Computed values

PBEsol predicts that Cd3Mg2SeTe4 (space group I-4m2) (at 1 GPa) has a volume per atom of 31.5 Å³ per atom. r2SCAN gives HgZn₄S₃Te₂ (space group Imm2) a volume per atom of 24.1 Å³ per atom. PET-OMat-S (machine-learned potential) predicts that RbNbS₃ (space group Cmc2₁) has a volume per atom of 28.2 Å³ per atom. PBEsol gives InGa₂P₃ (space group Imm2) a volume per atom of 21.7 Å³ per atom. LDA predicts that Sr₂YScPt₄Zn₂ (space group C222) has a volume per atom of 20.6 Å³ per atom. HSE06 predicts that BaPtAuGe₂ (space group I-4m2) has a volume per atom of 22.4 Å³ per atom. r2SCAN predicts that InGa7Sb8 (space group F-43m) has a volume per atom of 29.6 Å³ per atom. PET-OMat-S (machine-learned potential) predicts that CaMg2Ag3 (space group P4/mmm) has a volume per atom of 20.9 Å³ per atom. MS2 gives LiHfIrSn (space group F-43m) a volume per atom of 16.3 Å³ per atom. SG4 gives MgCd₂HgTe₄ (space group P-42m) (under an applied pressure of 1 GPa) a volume per atom of 33.2 Å³ per atom. PBEsol predicts that Y₃C₂ (space group C2/m) has a volume per atom of 20.4 Å³ per atom. r2SCAN gives Ca₂Ga₂O₅ (space group Fmmm) a volume per atom of 12.2 Å³ per atom. r²SCAN-L gives InAlAsSb (space group Pmm2) (under an applied pressure of 1 GPa) a volume per atom of 28.3 Å³ per atom. PBEsol predicts that Ti₄AuSiC₂ (space group P-6m2) has a volume per atom of 13.1 Å³ per atom. r2SCAN predicts that Nb₄Ni₄SiGe₃ (space group I4mm) has a volume per atom of 14.1 Å³ per atom. r2SCAN predicts that Co₄Si (space group I4/m) has a volume per atom of 10.8 Å³ per atom. HISS+SOC predicts that ScNbGe (space group P4/nmm) has a volume per atom of 18.8 Å³ per atom. rigid-ion Morse (force field) gives Mg4ZnO5 (space group Immm) (at 2 GPa) a volume per atom of 9.3 Å³ per atom. r2SCAN predicts that Co₃Si (space group Fm-3m) has a volume per atom of 10.6 Å³ per atom. PBEsol predicts that La₄N₂Te₃ (space group C2/c) has a volume per atom of 27.8 Å³ per atom. LAK gives CaLaAl2Si2 (space group P-3m1) a volume per atom of 22.9 Å³ per atom. HSE12+SOC predicts that Ta3NbAl4 (space group Pm) has a volume per atom of 16.6 Å³ per atom. vdW-DF gives δ-AuSn (space group P63/mmc) (+1.2% biaxial strain in the (0001) plane) a volume per atom of 26.6 Å³ per atom. Measurements on unstrained AuSn (P63/mmc) find a volume of 22.35 Å³/atom (diffraction). r²SCAN+SOC gives RuLiZn₂ (space group Fm-3m) a volume per atom of 13.2 Å³ per atom.